Q: What does r²SCAN+rVV10 give for MnPtS4 [P-1]?
A: The bulk modulus B is 41 GPa.

Task: estimate the PET-OMAD-S (machine-learned potential) result for YIn2ScN4 [Pm].
Answer: bulk modulus B 126 GPa

Task: estimate the PET-OMat-S (machine-learned potential) result for Ta3NbW2C3 [P3m1].
Answer: bulk modulus B 254 GPa

Task: estimate the DFT (r2SCAN) result for CdMg3O4 [Cmmm].
Answer: bulk modulus B 162 GPa

Q: What does MACE-MPA-0 (machine-learned potential) give for Cu3Ni2 [C2/m]?
A: The bulk modulus B is 152 GPa.

Q: What does DFT-PBEsol give for strontium hexafluorozirconate [P312]?
A: The bulk modulus B is 19 GPa.

Task: estimate the DFT-PBEsol result for Ca2AgIn [P4/mmm].
Answer: bulk modulus B 41 GPa

Q: What does MACE-MPA-0 (machine-learned potential) give for Pt2IrAg [Pmmm]?
A: The bulk modulus B is 191 GPa.

Q: What does PET-OMAD-S (machine-learned potential) give for Al4In2P5Sb [P3m1]?
A: The bulk modulus B is 70 GPa.

Q: What does DFT (r2SCAN) give for C4Ti3V [Pm-3m]?
A: The bulk modulus B is 275 GPa.

Q: What does DFT-PBEsol give for Mg5SSe4 [Immm]?
A: The bulk modulus B is 67 GPa.

Task: estimate the hybrid DFT (HSE06) result for Mo2Sn3Pb [Fmm2].
Answer: bulk modulus B 129 GPa

Q: What does HISS give for CuNiRuTa [Pmmm]?
A: The bulk modulus B is 247 GPa.

Task: estimate the DFT-PBEsol result for In5Pd2Sr [Immm].
Answer: bulk modulus B 67 GPa

Task: estimate the DFT-PBEsol result for AuIrPtZr [Pmmm].
Answer: bulk modulus B 239 GPa

Task: estimate the DFT-PBEsol result for ZrAuGe2 [P4/nmm].
Answer: bulk modulus B 130 GPa

Q: What does PET-MAD-S 1.6 (machine-learned potential) give for Ge4Pb3Si [Amm2]?
A: The bulk modulus B is 49 GPa.

Q: What does DFT-PBEsol give for LiRhSiTi [F-43m]?
A: The bulk modulus B is 167 GPa.

Task: estimate the PET-OMat-S (machine-learned potential) result for AlAsB5P5 [Pm].
Answer: bulk modulus B 125 GPa

Task: estimate the DFT-PBEsol result for scandium trialuminide [R-3m].
Answer: bulk modulus B 92 GPa
In the lab, ScAl3 (L12 ordered cubic, Pm-3m) shows a bulk modulus of 91.5 GPa (298 K).

Task: estimate the DFT-PBEsol result for MgZn2S2Se [P3m1].
Answer: bulk modulus B 66 GPa

Task: estimate the DFT-PBEsol result for MgHfF6 [R-3].
Answer: bulk modulus B 56 GPa

Q: What does MACE-MPA-0 (machine-learned potential) give for VWRhNi [Pmmm]?
A: The bulk modulus B is 256 GPa.

Q: What does DFT (LDA) give for BeMgSe2 [P-4m2]?
A: The bulk modulus B is 65 GPa.

Q: What does DFT-PBEsol give for Hg3MgSe3Te [Cm]?
A: The bulk modulus B is 46 GPa.

Task: estimate the DFT-PBEsol result for AcNaSe4Sr2 [P2/m].
Answer: bulk modulus B 43 GPa

Task: estimate the DFT-PBEsol result for GeMg2Se4 [I-42m].
Answer: bulk modulus B 28 GPa

Q: What does DFT-PBEsol give for In4Al2NP5 [Pm]?
A: The bulk modulus B is 79 GPa.

Task: estimate the SevenNet-0 (machine-learned potential) result for Al2As2InN [I-4m2].
Answer: bulk modulus B 82 GPa

Q: What does DFT-PBEsol give for In4TeS3 [Pm]?
A: The bulk modulus B is 32 GPa.

Task: estimate the MACE-MPA-0 (machine-learned potential) result for PdCuAsO [P4/nmm].
Answer: bulk modulus B 53 GPa

Q: What does DFT-PBEsol give for Al3NiSc3Si2 [P-62m]?
A: The bulk modulus B is 114 GPa.